Crystal  Symmetry  System  Method  Remark  Result  experimental value
In4N2PAs  P3m1  -  SCAN  doubtful: it includes the strain energy of another functional's geometry  formation energy -0.01 eV per atom  -
Zr₃Co intermetallic  Cmcm  -  vdW-DF-cx  -  density of states within about 0.2 eV of the Fermi level 1.233 states/eV per atom  -
calcium lanthanum tantalum oxide (Ca₂LaTaO₆)  R3̄  under biaxial strain of -0.8% in the (0001) plane  r²SCAN  -  lowest optical phonon at the zone centre (negative if imaginary) 117.8 cm⁻¹; mean electronic relative permittivity 4.061; long-wavelength refractive index (mean over directions) 2.015; birefringence (extraordinary less ordinary index) -0.002  -
Cu2ZnI4  I-42m  -  SCAN+rVV10  -  formation energy -0.56 eV per atom  -
TaCo2Ga  Fm-3m  -3.6% biaxial strain in the (001) plane  PBEsol+SOC  -  density of states within about 0.2 eV of the Fermi level 0.730 states/eV per atom; largest spin moment on one atom 0.635 μB; largest orbital moment on one atom, in size 0.034 μB  -
KMgPCl₆  P312  -  GGA-PBEsol  -  lowest optical phonon at the zone centre (negative if imaginary) 55.01 cm⁻¹; mean electronic relative permittivity 3.266; long-wavelength refractive index (mean over directions) 1.807; birefringence (extraordinary less ordinary index) -0.185  -
HfZr2S6  R-3  -  HSE06+D3  -  volume 23.0 Å³ per atom  -
NbMoVCrC₂  P4mm  -  HSE  -  density of states within about 0.2 eV of the Fermi level 0.427 states/eV per atom; shear modulus (Hill average) 179.3 GPa; Young's modulus (Hill average) 445.7 GPa; elastic constant C11 518.4 GPa; elastic constant C12 225.3 GPa; elastic constant C13 147.1 GPa  -
titanium tungsten aluminum carbide (Ti₃W₃Al₂C₄)  P3̄m1  -  HSE  -  formation energy -0.42 eV per atom  -
BaScSiF  P4/nmm  -  BLYP  doubtful: it includes the strain energy of another functional's geometry  formation energy -1.85 eV per atom  -
SrGeNb₂O₈  C2/m  -  GGA-PBEsol  -  lowest optical phonon at the zone centre (negative if imaginary) 62.83 cm⁻¹  -
mercury selenide (HgSe)  C2/m  -  rVV10  -  mean distance from the Hg site to its first shell of neighbours 2.765 Å  -
CrRu5  Cmmm  -  r²SCAN  -  volume 13.3 Å³ per atom  -
Hf₃STe₃Se₂  P1  -  optB86b-vdW  -  density of states within about 0.2 eV of the Fermi level 0.076 states/eV per atom  -
TaRe₃ intermetallic  P2/m  -  HSE  doubtful: it includes the strain energy of another functional's geometry  formation energy -0.07 eV per atom  -
Cd₂Zn₃Se₃Te₂  R3m  -  GGA-PBEsol  -  shear modulus (Hill average) 19.72 GPa; Young's modulus (Hill average) 52.52 GPa; elastic constant C11 80.29 GPa; elastic constant C12 36.96 GPa; elastic constant C13 34.64 GPa; elastic constant C33 95.48 GPa  -
TiAl intermetallic  P6̄m2  -  DFT-LDA  -  density of states within about 0.2 eV of the Fermi level 1.238 states/eV per atom; mean Fermi velocity 2.945 10⁵ m/s  -
barium nickel bismuth oxide (BaNiBiO₆)  P312  -  MACE-MPA-0 (machine-learned potential)  -  bulk modulus 81 GPa  -
In₂NP  Pmc2₁  -  WC  -  volume 20.3 Å³ per atom  -
Ni₂Co₃ intermetallic  R3̄m  -  DFT-LDA  doubtful: it includes the strain energy of another functional's geometry  formation energy 0.03 eV per atom  -
IrSbS  Pca2₁  -  HSE  -  calculated smallest direct gap 2.389 eV  -
TaMoVCrC₂  P4mm  -  MACE-MPA-0 (machine-learned potential)  -  formation energy -0.31 eV per atom  -
rubidium calcium thorium telluride (Rb₂CaThTe₄)  P2/m  -  r²SCAN+rVV10  -  formation energy -1.58 eV per atom  -
SrPbSn2O6  Imm2  -  MGGAC  -  calculated band gap 2.32 eV  -
ordered Rb₂S₀.₅Se₀.₅  P4/mmm  under biaxial strain of +1% in the (001) plane  GGA-PBEsol  -  volume 40.3 Å³ per atom  -
NbTiCN  P-6m2  -  optB88-vdW  -  volume 11.0 Å³ per atom  -
Be2PN3  Cmc21  -  r²SCAN  -  lowest optical phonon at the zone centre (negative if imaginary) 332.2 cm⁻¹; mean electronic relative permittivity 4.345; long-wavelength refractive index (mean over directions) 2.084  -
Sn4Ge7Si  P3m1  -1% biaxial strain in the (0001) plane  r²SCAN  without LO-TO splitting  highest zone-center phonon 365 cm⁻¹  -
CsClF6  R-3  -  PET-MAD-S 1.6 (machine-learned potential)  -  volume 16.9 Å³ per atom  -
cesium magnesium titanium telluride (Cs₂MgTiTe₄)  I4̄2m  -  PET-OMat-S (machine-learned potential)  without LO-TO splitting  highest zone-center phonon 275 cm⁻¹  -
rhombohedral BN  -  -  r²SCAN+rVV10  -  volume 8.7 Å³ per atom  BN (F-43m): volume = 5.91 Å³/atom (diffraction)
Nb₃Au₂ intermetallic  I4/mmm  under biaxial strain of +2.4% in the (001) plane  MACE-MPA-0 (machine-learned potential)  -  energy relative to the unstrained cell 16.71 meV/atom; mean in-plane stress, positive in tension 5.982 GPa  -